At the DFT-r2SCAN level, Cu3Ni4ZrO12 [Im-3] shows a volume of 9.1 Å³ per atom.
According to DFT-r2SCAN, Cu5S4 [I-42m] has a volume of 16.4 Å³ per atom.
According to r2SCAN+rVV10, β-tellurium trioxide has a net magnetic moment of 0.00 μB per atom.
At the diffusion Monte Carlo on cohesion (with LDA's fixed nodes, against r2SCAN) level, Mg3Si9B36C [R3m] shows a correction by diffusion Monte Carlo to the cohesive energy of -0.16 eV per atom.
According to r2SCAN+rVV10, BaYAgTe$_3$ [Cmcm] has a shear modulus of 21 GPa and a Young's modulus of 53 GPa.
According to DFT-r2SCAN, Sr3RuO6 [P21/c] has a strongest hopping in the frontier d bands of 0.081 eV, a spread of the frontier d orbitals' levels of 0.05 eV, a width W of the frontier d bands of 0.83 eV and a dimensions in which the strong hoppings join the ions of 3.
At the DFT-r2SCAN level, Ti$_2$CN [P4/mmm] shows a volume of 9.8 Å³ per atom.
According to DFT-HSE06, MgCd$_3$S$_4$ [P$\bar{4}$3m] has a calculated least direct gap of 2.70 eV.
According to DFT-HSE06, lithium hexahydridoplatinate(IV) [Fm$\bar{3}$m] has a calculated band gap of 3.90 eV.
According to r2SCAN+U, orthorhombic RbLi₂FeO₃ [Cmcm, no. 63] has a net magnetic moment of 0.00 μB per atom.
At the DFT-r2SCAN level, Cr3Si-type V$_3$Ge shows a volume of 13.3 Å³ per atom. Experiment gives it a volume of 13.69 Å³/atom (diffraction).
At the DFT-r2SCAN level, rubidium pentafluoroantimonate [Cmcm] shows a density of 4.32 g/cm³, an energy above competing phases of -57 meV/atom and a cohesive energy of 3.88 eV/atom.
According to DFT-r2SCAN, the (11$\bar{2}$0) LiLa$_2$FeO$_6$ surface [R$\bar{3}$] has a surface energy of 1.14 J/m².
According to DFT-r2SCAN, Ra$_2$NF [R$\bar{3}$m] has a calculated band gap of 1.15 eV.
According to DFT-r2SCAN, the (113) Fe$_3$Pd$_8$ surface [C2/m] has a work function of 4.82 eV.
According to DFT-r2SCAN, CaMnGe [P4/nmm] has a formation energy of -0.62 eV per atom.